With r2SCAN, we obtain for BaLaRu₂O₆ in R32, rhombohedral a density of 7.51 g/cm³, a cohesive energy of 5.74 eV/atom and a states at Fermi level of 0.392 per eV per atom.
With PBE, we obtain for B1 scandium monosulfide (spin polarization neglected) a formation energy of -1.89 eV per atom. As measured, ScS (Fm-3m) has a formation enthalpy of -413 kJ/mol (powder, 298 K, mass-loss Knudsen effusion).